Within DFT-PBE, BC8 Ge is found to have a bulk elastic modulus of 55 GPa. Experiment gives Ge (4-coordinated, Fd-3m) a bulk modulus of 75 GPa.
Within PET-MAD-S 1.6 (machine-learned potential), PbSi3CGe3 (space group Cm) is found to have a bulk elastic modulus of 86 GPa.
Within PW91, rock-salt LaN is found to have a bulk elastic modulus of 123 GPa. Measurements on LaN (Fm-3m) find a bulk modulus of 135.5 GPa (powder, high-pressure XRD).
Within PET-OMat-S (machine-learned potential), PtPd2Ni (space group Pmm2) is found to have a bulk elastic modulus of 185 GPa.
Al2PAs (space group P-4m2) was studied in DFT-PBE, where its bulk elastic modulus equals 74 GPa.
MgTe (space group F-43m) was studied in PET-OMAD-S (machine-learned potential), where its bulk elastic modulus equals 40 GPa.
GaAl2AsSb2 (space group Cm) was studied in DFT (LDA), where its bulk elastic modulus equals 62 GPa.
Hf2MoMnAl2 (space group Amm2) was studied in PET-OMat-S (machine-learned potential), where its bulk elastic modulus equals 138 GPa.
Within PET-OMat-S (machine-learned potential), In2PAs (space group P3m1) is found to have a bulk elastic modulus of 52 GPa.
Within DFT (LDA), Al3PAsSb (space group Imm2) is found to have a bulk elastic modulus of 72 GPa.
RuNi3N (space group C2/m) was studied in PET-OMat-S (machine-learned potential), where its bulk elastic modulus equals 209 GPa.
Within PET-MAD-S 1.6 (machine-learned potential), Zn2Cd2SeTe3 (space group R3m) is found to have a bulk elastic modulus of 44 GPa.
fcc Ni was studied in DFT (r2SCAN), where its bulk elastic modulus equals 221 GPa. Experiment gives Ni (Fm-3m) a bulk modulus of 190 GPa (polycrystal, 300 K).
Within DFT-PBE, InAlO3 (space group R32) is found to have a bulk elastic modulus of 186 GPa.
wurtzite BP (space group P63mc) was studied in DFT-PBE, where its bulk elastic modulus equals 162 GPa. Experiment gives BP (F-43m) a bulk modulus of 175 GPa (polycrystal, 298 K).
GePbCSn (space group P3m1) was studied in PET-OMat-S (machine-learned potential), where its bulk elastic modulus equals 53 GPa.